Computed values

KNa₂BN₂ [I4/mmm] by DFT (LDA) -> volume 14.4 A^3/atom
B₅P₂As₂Sb [R3m] by GFN1-xTB (tight binding) -> volume 13.3 A^3/atom
ZnTiGa2 [P4/mmm] by MS2 -> volume 14.7 A^3/atom
HfAlC2 [P4/mmm], -2.4% uniaxial strain along [001] by vdW-DF-cx -> volume 11.2 A^3/atom
ReRh₂ [Cmcm] by r2SCAN+rVV10 -> volume 13.8 A^3/atom
Ca₃GeO [Imma] by HISS -> volume 20.9 A^3/atom; vs measured: Ca3GeO (Pm-3m): volume 21.14 Å³/atom (diffraction)
BaEu₄La [P4/mmm] by hybrid DFT (HSE06) -> volume 51.7 A^3/atom
SrIr₅ [P6/mmm] by hybrid DFT (HSE06) -> volume 17.6 A^3/atom
Ga₃In₂N₄Sb [Imm2] by DFT (LDA) -> volume 16.2 A^3/atom
Cu2CdSiS2Te2 [C2] by DFT-PBEsol -> volume 22.6 A^3/atom
Mg₃Nb₂ [R3̄m] by TM -> volume 19.4 A^3/atom
ordered SnS₀.₆Te₀.₄ [C2/m] by SevenNet-l3i5 (machine-learned potential) -> volume 27.6 A^3/atom
NaO2Cl [Cmcm] by SevenNet-l3i5 (machine-learned potential) (remark: doubtful: it relaxed to a cell whose proportions differ from the given one's by over 8%) -> volume 18.5 A^3/atom
Mg₂CdZnSe₄ [Amm2] by DFT (r2SCAN) -> volume 26.0 A^3/atom
B1 SrO by DFT (r2SCAN) -> volume 17.2 A^3/atom; vs measured: volume 17.01 Å³/atom (diffraction)
PdNiP [P6̄2m] by DFT (r2SCAN) -> volume 12.5 A^3/atom
SrGaB₂S₃O₃ [P1] by SevenNet-0 (machine-learned potential) (remark: doubtful: it relaxed to a cell whose proportions differ from the given one's by over 8%) -> volume 16.0 A^3/atom
CdPbSe2 [Pmc21] by DFT (LDA) -> volume 30.3 A^3/atom
BaZnGa2Al [I-4m2], -1% uniaxial strain along [001] by hybrid DFT (HSE06) -> volume 22.3 A^3/atom
Hf₂In [P6₃/mmc] by BEEF-vdW -> volume 21.9 A^3/atom
SrAl₂S₄ [I422] by revTPSS -> volume 23.4 A^3/atom
CrCu2ScN [P4/mmm] by DFT-PBEsol -> volume 12.3 A^3/atom
K₂AuBr₂Cl₂ [Cmmm], biaxially strained by -1.5% in the (001) plane by DFT (r2SCAN) -> volume 30.9 A^3/atom
Si₅C₃Ge₂ [I4̄m2] by DFT-PBEsol -> volume 13.8 A^3/atom
W [Pm3̄n], biaxially strained by +2.4% in the (110) plane by DFT (LDA) -> volume 16.0 A^3/atom; vs measured: unstrained W (Pm-3n): volume 16.42 Å³/atom (diffraction)
white tin (Sn), uniaxially strained by +1% along [100] by DFT (r2SCAN) -> volume 27.7 A^3/atom; vs measured: unstrained Sn (I41/amd): volume 27.06 Å³/atom (298 K, diffraction)
LaYMn₂Ru₂P₄ [C222] by DFT-PBEsol -> volume 15.3 A^3/atom
Rb₂KPdCl₄F₂ [C2/m] by hybrid DFT (HSE06) -> volume 26.2 A^3/atom
Sr₄PbTe₄Se [Cm] by SevenNet-l3i5 (machine-learned potential) -> volume 36.5 A^3/atom
SrCaMn₄Ge₄ [Cmmm] by hybrid DFT (HSE06) -> volume 21.0 A^3/atom
MoCr₇ [I4/mmm], biaxially strained by -2% in the (001) plane by MACE-MPA-0 (machine-learned potential) -> volume 12.1 A^3/atom
Cd₂Al₂Se₃Te₂ [P3̄m1] by vdW-DF3-opt2 -> volume 27.4 A^3/atom